Formula, Symmetry, Method, Remark, Result, expt.
Mg2NbN3, C2/c, DFT-r2SCAN, -, density 4.14 g/cm³; energy above competing phases -165 meV/atom; cohesive energy 5.28 eV/atom, -
In2Bi, P63/mmc, r²SCAN+rVV10, -, ratio of the second-greatest to the greatest of the three principal plasma energies 1; share of sunlight that a flat surface absorbs 21 %; transmittance of daylight through a film 10 nm thick 11 %; plasmonic quality −ε1/ε2 at 1550 nm 0.60; reflectance at 1550 nm 83 %; contrast of the reflectance between polarisations at 1550 nm 2 points, -
LiCa3Ni, Pnma, DFT-r2SCAN, -, density 2.14 g/cm³; energy above competing phases 70 meV/atom; cohesive energy 2.48 eV/atom; states at Fermi level 0.55 per eV per atom, -
Nb2B3(131) surface, Cmcm, DFT-r2SCAN, -, work function 4.29 eV, -
NbGe2, P6222, linear response in PBEsol, -, electron-phonon coupling λ 0.60, "electron–phonon coupling constant 0.51 (by McMillan's formula from the critical temperature, from the heat capacity, on a single crystal)"
CrTaO4, I41md, r²SCAN+U, without LO-TO splitting, top optical phonon 858 cm-1, -
alpha-quartz BeF2, P3121, "r²SCAN0, of the electrons alone, at long wavelengths", -, birefringence 0.003; refractive index 1.321, BeF2 (phase not stated): refractive index 1.328 (at 589 nm)
ordered Cd0.25Zn0.75S, P-43m, DFT-HSE06, -, net moment 0.00 μB/atom, -
Ti3AlN, Cmcm, DFT-r2SCAN, -, "product of λ and the phonons' mean square energy in r2SCAN, with any correction for spin-orbit coupling 412 meV²; logarithmic mean energy of the phonons that couple in r2SCAN, with any correction for spin-orbit coupling 29.1 meV", -
ordered Sc3Te0.5Se1.5, P21/m, DFT-PBEsol, -, density 4.90 g/cm³; energy above competing phases 82 meV/atom; states at Fermi level 0.57 per eV per atom, -
Pb2Mn2CrO9, P-1, r²SCAN+U, -, free path beyond which half of the heat is carried at 300 K by the Boltzmann equation in r2SCAN+U 4.1 nm; share of the heat-carrying phonons' scattering that is by four-phonon collisions at 300 K by the Boltzmann equation in r2SCAN+U 13.4 %, -
MgCuSb, Pnma, DFT-r2SCAN, -, volume 19.6 Å³/atom, MgCuSb (F-43m): volume 19.55 Å³/atom (diffraction)